Simulation summary

| Formula | Symmetry | Case | experimental value | Theory | Result |
|---|---|---|---|---|---|
| tetragonal Li1 Lu1 O2 | I4_1/amd, tetragonal | neutral oxygen vacancy (V_O), O-rich regime | - | r2SCAN | defect formation energy 6.98 eV |
| NaFeAs2O7 | P21/c | - | - | r2SCAN+U | density 3.99 g/cc; energy relative to competing phases -9 meV/atom |
| tetragonal Ba1 Cu1 La1 O6 Ti1 | P4/mmm, tetragonal | - | - | r2SCANh | calculated smallest direct band-gap energy Eg,dir 1.43 eV; density 6.63 g/cc; energy relative to competing phases 20 meV/atom |
| triclinic C9 Mo2 Nb9 | P-1, triclinic | (20-1) face | - | r2SCAN | surface formation energy 1.83 J m⁻² |
| tetragonal Ba1 Mo1 O3 | P4/mmm, tetragonal | - | - | r2SCAN+U | energy of the lowest non-ferromagnetic order relative to the ferromagnetic state -134 meV per magnetic atom |
| LiNbO3-type LiReO3 | - | - | - | r2SCAN | heat of formation -1.87 eV/atom |
| tetragonal Ru2 Ti1 V2 | I4/mmm, tetragonal | - | - | r2SCAN | calculated Eg 0.00 eV |
| monoclinic ordered Mg0.5Cd0.5As2 | P2_1/c, monoclinic | - | - | G0W0 from r2SCAN (with r2SCAN's spin-orbit coupling added) | calculated lowest direct G₀W₀ quasiparticle gap including SOC 0.88 eV; calculated minimum direct gap minus fundamental gap from G0W0 with spin-orbit coupling 0.00 eV |
| trigonal Al2 As1 Ir3 K1 Pd1 Rh1 Sb1 Zr2 | P3m1, trigonal | - | - | r2SCAN | net spin moment 0.00 μB/atom |
| CrRhO3 | R-3 | - | - | r2SCAN+U | volume 10.2 Å³ per atom |
| orthorhombic Al3 Pd1 | Cmcm, orthorhombic | (010) face | - | r2SCAN | electron work function 4.51 eV |
| W2MnB4 | Immm | - | - | r2SCAN | calculated Eg 0.00 eV |
| orthorhombic Ge2 Ir1 | Cmce, orthorhombic | (111) face | - | r2SCAN | electron work function 4.82 eV |
| La6PtBr10 | P-1 | - | - | r2SCAN+rVV10 | volume 33.2 Å³ per atom |
| monoclinic ordered GeSe0.2S0.8 | C2/m, monoclinic | - | - | HSE06 | calculated Eg 0.14 eV |
| tetragonal Ba1 C2 N4 Sr1 | P4/nbm, tetragonal | site: Ba | - | an estimate of Ce³⁺'s light (PBEsol ΔSCF and a learned potential's force constants, scaled to measurement) | estimated Eem (Ce³⁺, 5d→4f) 2.44 eV |
| cubic Pt3 Sb4 Zr3 | I-43d, cubic | - | - | HSE06 | calculated Eg 1.09 eV |
| RbLi2Bi3Te3S3 | C2/m | - | - | HSE06 | calculated Eg 1.84 eV |
| trigonal Os3 Ti2 W1 | P-3m1, trigonal | - | - | r2SCAN | heat of formation -0.40 eV/atom |
| NbMnSi | P-62m | (10-11) surface | - | r2SCAN | surface formation energy 2.35 J m⁻² |
| CaGeO3 | R-3 | (11-23) surface | - | r2SCAN | surface formation energy 0.85 J m⁻² |
| tetragonal Na1 O3 V1 | P4mm, tetragonal | - | Na1 O3 V1 (β, metamunirite, Pnma): density 2.92 g/cm³ (calculated from unit cell, X-ray) | r2SCAN+rVV10 | density 3.59 g/cc; energy relative to competing phases 58 meV/atom; cohesive energy (E_coh) 5.38 eV/atom |
| tetragonal Cu1 Re4 S4 Ta12 | P-42m, tetragonal | - | - | r2SCAN | heat of formation -0.47 eV/atom |
| cubic C2 Co6 In1 Sn1 | Fm-3m, cubic | - | - | r2SCAN | net spin moment 0.61 μB/atom |
| rhombohedral Ag2 Cd1 S6 Se2 Sn3 | R-3m, rhombohedral | - | - | r2SCAN+rVV10 | bulk modulus B 64 GPa |
| orthorhombic O48 Pt1 Si23 | Cmmm, orthorhombic | - | - | r2SCAN0 | heat of formation -2.85 eV/atom |
| orthorhombic Ca1 S2 Sc2 Si2 Y1 | Pmmn, orthorhombic | - | - | r2SCAN | bulk modulus B 90 GPa |
| SbBr3 | Pnma | - | - | r2SCAN+rVV10 | calculated Eg 3.28 eV |
| orthorhombic Ba10 O11 Ru1 | Immm, orthorhombic | - | - | r2SCAN | calculated Eg 0.17 eV |
| TlNb3O8 | P21/m | - | - | r2SCAN+rVV10 | calculated smallest direct band-gap energy Eg,dir 2.87 eV |
| orthorhombic Ba3 Bi4 Br12 Sr9 | Pmmm, orthorhombic | - | - | HSE06 | calculated Eg 1.72 eV |
| monoclinic O6 Si2 Sr1 V1 | C2/c, monoclinic | - | - | r2SCAN | max. atomic moment 2.23 μ_B; magnetization 0.00 T; energy of the lowest non-ferromagnetic order relative to the ferromagnetic state -49 meV per magnetic atom |